| Crystal | Space group | Case | Method | Remark | Result | measured |
|---|---|---|---|---|---|---|
| V3MoO6 | R3 | - | PBEsol | - | ΔEf -2.23 eV per atom | - |
| rhombohedral graphite (C) | - | atomically thin sheet, number of layers: 2 | rev-vdW-DF2 | doubtful | WF 4.45 eV | C (P63/mmc): work function 4.8 eV (film, 7 layers, Kelvin probe force microscopy in ultra-high vacuum) |
| Ga3FeO6 | R3 | - | PET-OMat-S (machine-learned potential) | - | cell volume per atom 10.2 A^3/atom | - |
| ordered W0.25Mo0.75Se2 | Pmm2 | W_Mo^0 (site 1 of 3), 24 atoms/cell | PBE+D3(BJ) | - | average outward movement of the atoms coordinating the defect site 0.003 Å; largest host-atom relaxation distance 0.005 Å | - |
| h-BN-type MgO | - | (10-10) surface, film 9.1 angstroms in thickness | MACE-MPA-0 (machine-learned potential) | - | surface formation energy 1.03 J/m^2 | MgO (Fm-3m): surface energy 1.2 J/m² (298 K) |
| α-ZrSi | - | - | BLYP | - | electronic DOS in a window of about ±0.2 eV centered on the Fermi energy 0.269 states/eV per atom | - |
| ordered In0.25Ga0.75Se | Cm | atomically thin sheet, number of layers: 2 | RPBE+D3 | doubtful | VBM depth below vacuum 5.36 eV | - |
| ordered W0.5Mo0.5O3 | Pm | atomically thin sheet, 1-layer-thick film | SCAN | - | computed Eg 1.44 eV | - |
| NiPtCd2Al8 | P2/m | - | PBEsol | - | electronic DOS in a window of about ±0.4 eV centered on the Fermi energy 0.316 states/eV per atom; energy of mixing ΔE_mix (reference states: PtCdAl4 and NiCdAl4, both in space group R-3m) 2.507 meV atom⁻¹ | - |
| Ag4Al | R-3m | In_Ag (next to 9 Ag and 3 Al), 6.25% In substitution | r2SCAN | - | electronic DOS in a window of about ±0.4 eV centered on the Fermi energy 0.280 states/eV per atom | - |
| ordered CuCl0.5I0.5 | Pmc21 | (0 1 0) surface, film 21.0 angstroms in thickness | PBE | - | mean nearest-neighbor separation 2.426 Å; extent of the slab's atomic coordinates along the surface normal 18.71 Å; closest atom–atom distance 2.348 Å | - |
| Li2Zn2PAs | R3m | (11-20) surface, film 6.2 angstroms in thickness | LDA | - | computed Eg 0.77 eV | - |
| TiTaW2Mo4 | R-3m | Fe_Ti, on 1 of 4 sublattice sites | LDA | - | length of lattice vector a 4.413 Å; c-axis lattice parameter 21.61 Å; mean distance between the dopant and its 8 nearest neighbours 2.669 Å; volume change per atom -0.681 % | - |
| YCu2Ge2 | I4/mmm | (1 0 0) surface, film 4.0 angstroms in thickness | PBE | - | electronic DOS in a window of about ±0.2 eV centered on the Fermi energy 0.301 states/eV per atom | - |
| ZnIn2GeO6 | R-3 | In_Ge^0, 40-atom cell, chemical potentials of the pure elements | PBE | - | E_form 2.59 eV | - |
| SrSbSe3 | - | atomically thin sheet | PBE | - | computed Eg 1.33 eV | - |
| NbW2S4Se2 | Cm | I_S (site 3 of 4), on 1 of 12 sublattice sites | optB88-vdW | doubtful: it includes the strain energy of another functional's geometry | energy of substitution 1.32 eV | - |
| ordered InP0.6Sb0.4 | R3m | (11-20) surface, film 4.3 angstroms in thickness | r2SCAN+D4 | - | electron affinity χ 3.60 eV | - |
| AgCu | P3m1 | (11-20) surface, film 8.2 angstroms in thickness | PET-OMat-S (machine-learned potential) | - | surface formation energy 0.96 J/m^2 | - |
| RbTl3Ga4Se4Te4 | C222 | - | PBEsol | - | average distance d_avg from Rb to the 10 nearest atoms 3.481 Å | - |
| CdSnSeTe | R3m | Se_i^0, 28 atoms/cell | PBE | - | largest host-atom relaxation distance 1.850 Å | - |
| spinel MgY2Se4 | - | Hf_Y, 25% Hf substitution | PBE | - | length of lattice vector a 11.54 Å; mean distance between the dopant and its 6 nearest neighbours 2.732 Å; volume change per atom -3.603 % | - |
| Fe3Co2Ni | P4/mmm | - | EAM (force field) | - | C44 120.2 GPa | - |
| CdSnGe2Te2 | R3m | V_Te^0 (next to 3 Sn), 24 atoms/cell | PBE+D3(BJ) | - | average outward movement of the atoms coordinating the defect site -0.461 Å; largest host-atom relaxation distance 0.497 Å | - |
| Sc2Ge2Sb2Te3Se5 | Pm | - | rev-vdW-DF2 | - | energy of mixing ΔE_mix (reference states: ScGeSbTe4 and ScGeSbSe4, both in space group R3m) -3.238 meV atom⁻¹ | - |
| TaVO5 | P21/m | (0 1 0) surface, film 7.5 angstroms in thickness | r2SCAN+rVV10 | - | VBM depth below vacuum 6.94 eV | - |
| ordered AlTe0.5Se0.5 | P3m1 | I_Te (site 1 of 2), on 1 of 8 sublattice sites | HSE06 | doubtful: the run may have ended in a false, metastable or unconverged electronic or spin state | computed largest gap near EF 0.714 eV; computed occupied-unoccupied gap 0.000 eV; net μ_spin per cell 0.500 μ_B; largest local magnetic moment (spin contribution) 0.026 μ_B | - |
| rocksalt RbBr | Fm-3m | - | r2SCAN | - | length of lattice vector a 6.928 Å | a = 6.85 Å (rock-salt, 298 K) |
| NbWSe3Te | P3m1 | Ta_Nb, on 1 of 4 sublattice sites | PBE+D3(BJ) | - | energy of substitution 0.24 eV | - |
| rocksalt TiC | - | (0 0 1) surface, film 17.2 angstroms in thickness | PBE | - | surface formation energy 1.68 J/m^2 | TiC (Fm-3m): mean surface energy 1.19 J/m² (face) |
| ordered MoS1.5Te0.5 | Cm | - | GLLB-SC | - | computed Eg 1.14 eV | - |
| TaWMo2Si8 | Cmm2 | (0 1 0) surface, film 3.9 angstroms in thickness | r2SCAN+rVV10 | - | computed Eg 0.00 eV | - |